Calculated properties

| formula | space group | case | method | remark | result | experimental value |
|---|---|---|---|---|---|---|
| B3As2Sb | P3m1, #156 | (10-10)-plane biaxial strain: -2.25% | r²SCAN | without LO-TO splitting | top zone-centre optical mode 739 cm-1 | - |
| Zr3N4 | R-3m, #166 | (0001) in-plane biaxial strain of +1.6%, no out-of-plane cell relaxation | LDA | - | strain energy Es 11.16 meV/atom; mean in-plane stress σ∥ (positive = tensile) 9.078 GPa | - |
| WVC | P-3m1, #164 | - | PBEsol | - | C33 495.2 GPa; C44 130.1 GPa; isotropically averaged Drude plasma energy 5.194 eV; Drude plasma frequency for light polarized in the basal plane 4.934 eV; c-axis Drude plasma frequency 5.679 eV; orientation-averaged ρλ product 9.715 10⁻¹⁶ Ω m² | - |
| 3R-NbSe2 | R3m | - | r2SCAN+D3(BJ) | - | mean atomic volume 22.0 Å^3/atom | volume = 21.62 Å³/atom (diffraction) |